Calculated properties

Calculations on KInTe₂ [I4/mcm] with HSE yield a computed direct band gap of 2.01 eV.

With r²SCAN, we obtain for CrVMoO₇ [P1̄] an atomic volume of 14 Å³ per atom. Measurements on it find a volume of 13.93 Å³/atom (293 K, diffraction).